Simulation summary

Task: estimate the CHGNet 0.3.0 (machine-learned potential) result for L12 PtNi3 in Pm-3m (on the lattice of PtCu3).
Answer: lowest optical phonon at the zone centre (negative if imaginary) 72.32 cm⁻¹

Task: estimate the PBE+U result for Cs3Co2F9 in P63/mmc.
Answer: largest spin moment on one atom 3.230 μB

Task: estimate the GFN1-xTB (tight binding) result for NbRu3O8 in Cmmm.
Answer: volume 10.7 Å³ per atom

Task: estimate the GFN1-xTB (tight binding) result for InAlPAs in R3m (+3% biaxial strain in the (0001) plane).
Answer: volume 24.5 Å³ per atom

Q: What does GGA-PBE give for LiCdF3 in Pm-3m?
A: The electron effective mass is 0.29 electron masses.

Task: estimate the GGA-PBE result for BaCdPF in P4/nmm (+1.5% biaxial strain in the (001) plane).
Answer: energy relative to the unstrained cell 2.642 meV/atom and mean in-plane stress, positive in tension 1.313 GPa

Q: What does PBE+D3(BJ) give for Cd3HgSe2Te2 in P3m1 (remark: doubtful: it includes the strain energy of another functional's geometry)?
A: The formation energy is -0.34 eV per atom.

Task: estimate the TPSS result for HfTiN2 in C2/m (C2/m order).
Answer: density of states within about 0.4 eV of the Fermi level 0.387 states/eV per atom

Q: What does PBE+D3(BJ) give for NaInO2 in R-3m (on the lattice of AgInO2)?
A: The elastic constant C11 is 161.6 GPa, the elastic constant C12 is 60.89 GPa, the elastic constant C13 is 53.49 GPa, the elastic constant C33 is 272.2 GPa and the elastic constant C44 is -36.28 GPa.

Q: What does PET-OMAD-S (machine-learned potential) give for Sc3TiN4 in Pm-3m (+0.75% biaxial strain in the (110) plane)?
A: The energy relative to the unstrained cell is 2.027 meV/atom and the mean in-plane stress, positive in tension is 4.004 GPa.

Task: estimate the PET-OMat-S (machine-learned potential) result for PdPt3Ge4 in Pm.
Answer: volume 16.8 Å³ per atom

Task: estimate the WC result for Fe2O3 in R-3c (-1.5% biaxial strain in the (0001) plane).
Answer: magnetic moment 0.40 μB per atom
Experimentally, unstrained Fe2O3 (γ, Fd-3m) has a saturation moment per atom of 0.48 μB (per Fe8/3O4 formula unit).

Q: What does r²SCAN give for YInF6 in P4/mmm (+1.5% biaxial strain in the (110) plane, other dimensions held) (remark: doubtful)?
A: The hole mass (harmonic mean over directions) is 3.661 m_e.

Q: What does GGA-PBEsol give for CdHgTe2 in P-4m2 (at 3 GPa)?
A: The lattice constant a is 4.512 Å, the lattice constant c is 6.354 Å, the density is 7.292 g/cm³, the mean distance to the nearest neighbour is 2.757 Å, the shortest distance from Hg to its first shell of neighbours is 2.765 Å and the longest distance from Hg to its first shell of neighbours is 2.765 Å.

Task: estimate the GFN1-xTB (tight binding) result for Ga5AlP4As2 in P3m1 (remark: without LO-TO splitting).
Answer: highest zone-center phonon 385 cm⁻¹

Task: estimate the PET-MAD-S 1.6 (machine-learned potential) result for In5AlP2As4 in Pm.
Answer: bulk modulus 61 GPa

Task: estimate the LDA result for SnSi2Ge3 in Imm2 (+2.4% biaxial strain in the (001) plane) (remark: doubtful: the gap is so narrow that the bands may be crossed or inverted).
Answer: calculated smallest direct gap 0.206 eV

Q: What does CHGNet 0.3.0 (machine-learned potential) give for LaCoO2S in Pmm2 (remark: doubtful: it relaxed to a cell whose proportions differ from the given one's by over 8%)?
A: The volume is 16.1 Å³ per atom.

Task: estimate the GGA-PBE result for LuF3 in Pm-3m (on the lattice of ScF3).
Answer: lowest optical phonon at the zone centre (negative if imaginary) -72.00 cm⁻¹, mean electronic relative permittivity 2.013, long-wavelength refractive index (mean over directions) 1.419 and birefringence (extraordinary less ordinary index) 0.000
In experiments on unstrained LuF3 (Pnma), the electronic permittivity is 2.453 (along c, 295 K, polarized infrared reflectance) and the refractive index is 1.525 (at 589 nm).

Q: What does HSE06@PBE give for In2GeSiO7 in Cm?
A: The calculated band gap is 3.95 eV.

Q: What does HSE03 give for ZrTiO4 in C2/m (+0.75% biaxial strain in the (010) plane)?
A: The calculated smallest direct gap is 4.868 eV.
In the lab, unstrained ZrTiO4 (alloy, Pbcn) shows a band gap of 3.65 eV (diffuse reflectance at room temperature).

Q: What does PET-OMAD-S (machine-learned potential) give for ZrTa2 in Fmmm (remark: without LO-TO splitting)?
A: The highest zone-center phonon is 135 cm⁻¹.

Q: What does GGA-PBE give for TaIrAl2 in I-4m2 (+2.4% uniaxial strain along [110]) (remark: doubtful: it includes the strain energy of another functional's geometry)?
A: The energy relative to the unstrained cell is 2.061 meV/atom.

Q: What does HSE06@PBE give for a two-dimensional structure of In2Ga4Se3S3 (+6% uniaxial strain along a shortest lattice vector, other dimensions held)?
A: The calculated band gap is 2.14 eV.

Task: estimate the HSE06@PBE result for GeSiN2O in Cm.
Answer: calculated band gap 5.34 eV

Task: estimate the GGA-PBEsol result for K4ZnP2 in R-3m (+4.5% biaxial strain in the (0001) plane, other dimensions held).
Answer: mean in-plane stress, positive in tension 1.580 GPa

Task: estimate the r2SCAN+rVV10 result for Sb2Te3 in R-3m.
Answer: volume 33.0 Å³ per atom
When it is measured, the volume is 31.24 Å³/atom (diffraction).

Task: estimate the rSCAN result for HfPd2Te4Se2 in P3m1 (+1.6% biaxial strain in the (0001) plane).
Answer: density of states within about 0.2 eV of the Fermi level 0.442 states/eV per atom

Task: estimate the GGA-PBEsol result for fluorite-type PtSn2.
Answer: bulk modulus 106 GPa

Task: estimate the GGA-PBEsol result for In3Al5As8 in Cm.
Answer: mean distance from the As site to its 4 nearest neighbours 2.524 Å

Q: What does GGA-PBEsol give for ZrSiO in P4/nmm?
A: The bulk modulus is 186 GPa.

Q: What does LDA give for MgCd3Se2Te2 in P3m1?
A: The hole mass (harmonic mean over directions) is 0.266 m_e.